Computed values

GaZnLa [Imm2, #44] was studied in r²SCAN+D3(BJ)+SOC, where its density of states N(E) averaged over approximately E<sub>F</sub> ± 0.2 eV equals 0.442 states/eV per atom.
Sc3SiSe2 [Immm] was studied in HSE06 hybrid DFT, where its theoretical bandgap equals 0.00 eV.
Within DFT-LDA, face-centered cubic Rh is found to have a density of states N(E) averaged over approximately E<sub>F</sub> ± 0.4 eV of 1.325 states/eV per atom.
Cd<sub>4</sub>BeS<sub>2</sub>Se<sub>3</sub> [Imm2, #44] was studied in r2SCAN meta-GGA, where its average electron effective mass equals 0.15 mₑ.
Cu<sub>3</sub>Sb [P6<sub>3</sub>/mmc, #194] was studied in DFT (PBEsol), where its e-ph resistivity at 300 K (I ∥ ab) equals 18.90 uOhm cm, its e-ph resistivity at 300 K (I ∥ c) equals 14.26 uOhm cm, its λ equals 0.372 and its electron mean free path (EMFP) at 300 K equals 9.105 nm.
Na2InAlSe2S2 [C2] was studied in DFT (PBEsol), where its total (electronic + ionic) dielectric constant equals 8.4.
ZnTe [P4<sub>2</sub>/mnm, #136] was studied in PET-MAD-S 1.6+D3(BJ) (machine-learned potential), where its volume equals 29.4 Å3/atom. Experimentally, ZnTe (F-43m) has a volume of 28.22 Å³/atom (diffraction).
Within DFT-LDA, Sc6InN7 [R-3] (remark: doubtful: it includes the strain energy of another functional's geometry) is found to have an enthalpy of formation of -2.22 eV/atom.